{"compound": "w-boron nitride", "method": "DFT (PBEsol)", "computed Eg (direct) [eV]": 8.264, "experiment": "BN (hexagonal (layered), P63/mmc): smallest direct gap 6.42 eV (film, 300 K, photocurrent excitation spectroscopy)"}
{"compound": "ordered CdS0.625Se0.375", "space_group": "P3m1", "method": "Stillinger-Weber (force field)", "volume per atom [Å³/atom]": 25.9}
{"compound": "Ga5InSe6", "space_group": "Cm", "method": "HSE06@PBE", "computed Eg (direct) [eV]": 1.522}
{"compound": "AlPbS2F", "space_group": "P4/mmm", "system": "shear strain of +6.75% between the [001] and [100] directions", "method": "DFT (PBEsol)", "remark": "doubtful", "softest optical mode frequency at q = 0 (negative if unstable) [cm^-1]": -58.23}
{"compound": "TaMoSSe3", "space_group": "P3m1", "method": "PBE+D3(BJ)", "theoretical density [g/cm^3]": 7.606, "mean NN distance [angstrom]": 2.521, "lattice parameter a [angstrom]": 3.319, "lattice parameter c [angstrom]": 12.49, "average distance from the Ta site to its 6 nearest neighbors [angstrom]": 2.575}
{"compound": "HfSiC2", "space_group": "P3m1", "method": "DFT (PBE)", "volume per atom [Å³/atom]": 13.3}
{"compound": "1T-TaSe2", "space_group": "P-3m1", "system": "+2% biaxial strain in the (0001) plane", "method": "rev-vdW-DF2", "softest optical mode frequency at q = 0 (negative if unstable) [cm^-1]": 142.7}
{"compound": "Co4B3", "space_group": "C2/c", "system": "-0.5% uniaxial strain along [100]", "method": "DFT (PBEsol)", "maximum first-shell bond length around cobalt [angstrom]": 2.223, "average Poisson strain [%]": 0.185}